Simulation summary

At the r²SCAN level, Mg₂Sc₂Pt₄B (I4/mmm) shows a volume of 16.2 Å³ per atom.
According to r²SCAN, Hf₂TiIr₉ (P3̄m1) has a longitudinal speed of sound in a polycrystal of 5.215 km/s, a transverse speed of sound in a polycrystal of 2.936 km/s and an elastic Debye temperature of 394.3 K.
At the SOGGA level, CaCoCu2 (R3m) shows a net moment of 0.23 μB per atom.
According to DD-RSH-CAM, Ba₂AuP (R3̄m) has a calculated smallest direct gap of 1.229 eV.
According to r2SCAN+rVV10, Cr2PtAu5 (I4/mmm) has an energy of formation of -0.09 eV per atom.
Experiment gives AgCl (Fm-3m) a highest zone-centre phonon of 119 cm⁻¹ (25 K, far-infrared reflection). At the r²SCAN level, AgCl (silver chloride) (P6₃/mmc) (remark: without LO-TO splitting) shows a top optical phonon of 228 cm⁻¹.
According to r²SCAN, Ga₂PSb (R3m) (+2.4% isotropic strain within the (0001) plane) has a strain normal to the (0001) plane of -1.011 %.
Experiment gives AuMnSb (F-43m) an ordered moment of 4.2 μB (for Mn). According to r²SCAN, AuMnSb (P4/nmm) (remark: not the ground state) has a density of states within about 0.2 eV of the Fermi level of 0.452 states/eV per atom, a spin polarisation near the Fermi level of -8.65 % and a largest spin moment on one atom of 4.370 μB.
According to r²SCAN, Ta₃FeRh₂ (P4/mmm) has a volume of 15.1 Å³ per atom.
At the HISS level, CaBi2ZrO6 (R-3) shows a calculated smallest direct gap of 4.648 eV.
According to HSE06+D3(BJ), P₂OS₂ (Cmc2₁) (in the As₂OS₂ lattice) has a calculated smallest direct gap of 1.362 eV.
At the r²SCAN level, CoNi₃Si₈ (Pm3̄m) (-0.75% uniaxial deformation along [110]) shows a density of 4.996 g/cm³, a mean distance to the nearest neighbour of 2.302 Å, a shortest distance from Si to its first shell of neighbours of 2.295 Å, a longest distance from Si to its first shell of neighbours of 2.324 Å and a mean transverse strain of 0.228 %.
According to r²SCAN, BeCN₂ (I4̄m2) (+2% uniaxial deformation along [001]) has a lattice constant a of 2.952 Å, a lattice constant c of 8.759 Å, a density of 2.133 g/cm³, a mean distance to the nearest neighbour of 1.361 Å, a shortest distance from C to its first shell of neighbours of 1.226 Å and a longest distance from C to its first shell of neighbours of 1.226 Å.
According to SevenNet-l3i5 (machine-learned potential), Ge₉C (R3m) has a volume of 21.4 Å³ per atom.
According to r2SCAN+D3(BJ), Ga2AlB2Sb5 (Cm) has a hole mass (harmonic mean over directions) of 0.142 m_e.
At the SevenNet-l3i5 (machine-learned potential) level, Ca₄ZnCuO₆ (C2/m) shows an energy of formation of -2.24 eV per atom.
According to optPBE-vdW, MgCdSTe (P3m1) (+1% uniaxial deformation along [0001]) has a lowest optical phonon at the zone centre (negative if imaginary) of 39.28 cm⁻¹.
At the PBEsol level, GaMg₂Ge (R3m) shows a density of states within about 0.2 eV of the Fermi level of 0.385 states/eV per atom, a mean Fermi velocity of 8.025 10⁵ m/s, a shear modulus (Hill average) of 9.81 GPa, a Young's modulus (Hill average) of 27.50 GPa, an elastic constant C11 of 69.15 GPa and an elastic constant C12 of 40.56 GPa.
At the PBEsol level, Y₂InO (R3̄m) shows a density of states within about 0.2 eV of the Fermi level of 0.344 states/eV per atom, a mean Fermi velocity of 5.034 10⁵ m/s, a shear modulus (Hill average) of 55.63 GPa, a Young's modulus (Hill average) of 138.8 GPa, an elastic constant C11 of 169.7 GPa and an elastic constant C12 of 43.95 GPa.
At the r²SCAN level, BePbPAs (I2₁2₁2₁) shows a shear modulus (Hill average) of 42.45 GPa, a Young's modulus (Hill average) of 104.7 GPa, a Poisson's ratio (Hill average) of 0.233, a longitudinal speed of sound in a polycrystal of 4.490 km/s, a transverse speed of sound in a polycrystal of 2.649 km/s and an elastic Debye temperature of 311.4 K.
At the HSE06 level, C₂SiGe₃ (Imm2) shows a volume of 15.3 Å³ per atom.
According to r²SCAN, Ti4TaV3Mn2 (Amm2) has a bulk modulus of 159 GPa.
At the LDA level, PbCaF₄ (P4/mmm) shows a volume of 14.3 Å³ per atom.
At the PBEsol level, Na2PbGeSe4 (Cm) (+2.25% biaxial strain in the (010) plane) shows an energy relative to the unstrained cell of 2.458 meV/atom and a mean in-plane stress, positive in tension of 0.717 GPa.